Ti3HfCN3 in R3m (+2% biaxial strain in the (0001) plane) was studied in LAK, where its electronic density of states near the Fermi level (within about 0.2 eV) equals 0.352 states/eV per atom.
Within PET-MAD-S 1.6 (machine-learned potential), TiPtSi in Pnma is found to have a modulus of rigidity (Hill average) of 83.51 GPa and a VRH Young's modulus of 217.3 GPa.
Within GW (G0W0 from PBE), rock-salt NaCl in Fm-3m (-1.5% uniaxial strain along [111]) is found to have a calculated Eg of 8.09 eV. As measured, unstrained NaCl (Fm-3m) has a band gap of 9.0 eV.
Within PBEsol, AuCu3O2 in R-3m, No. 166 is found to have a formation enthalpy of -0.29 eV/atom.
NiSnBr6 in R3, No. 146 was studied in rev-vdW-DF2 (remark: doubtful), where its harmonic average of the effective mass of holes over crystal directions equals 2.764 mₑ.
TaAsCl in P-3m1, No. 164 was studied in PET-OMat-S (machine-learned potential) (remark: doubtful: it includes the strain energy of another functional's geometry), where its relative energy vs. the P-6m2 ordering with 33% heteroatomic pairs equals 12.11 meV/atom.
W2TiReS8 in P3m1, No. 156 was studied in PBE+D3(BJ), where its D_calc equals 6.796 g/cm3, its average nearest-neighbor distance equals 2.403 Å, its lattice parameter a equals 3.197 Å, its cell parameter along the c axis equals 23.70 Å and its average distance from the Ti site to its 6 nearest neighbors equals 2.399 Å.
ZrSSe in P-6m2, No. 187 was studied in GFN1-xTB (tight binding) (remark: doubtful: it relaxed to a cell whose proportions differ from the given one's by over 8%), where its electronic density of states near the Fermi level (within about 0.2 eV) equals 0.273 states/eV per atom.